HfTaS2Se2 (Cm) was studied in r²SCAN+D3(BJ), where its mean atomic volume equals 22.0 Å3/atom. Within HSE06, Pt2AgSe3 (P-3m1) is found to have a mean atomic volume of 21.1 Å3/atom. Within r²SCAN, Cr2Fe (Fmmm) is found to have a mean atomic volume of 11.3 Å3/atom. NiSe (P42/mnm) was studied in r²SCAN, where its mean atomic volume equals 18.8 Å3/atom. In experiments on NiSe (P63/mmc), the volume is 15.55 Å³/atom (diffraction). Ca2LaAu2 (P4/mbm) was studied in PET-OMat-S (machine-learned potential), where its mean atomic volume equals 28.4 Å3/atom. Within PBEsol, Y4Ir3Cu (P4/mmm) is found to have a mean atomic volume of 19.6 Å3/atom. Cs2CaCd2S4 (C2/m) was studied in PBEsol, where its mean atomic volume equals 28.0 Å3/atom. Within r²SCAN, BaTlAs (P3m1) is found to have a mean atomic volume of 33.8 Å3/atom.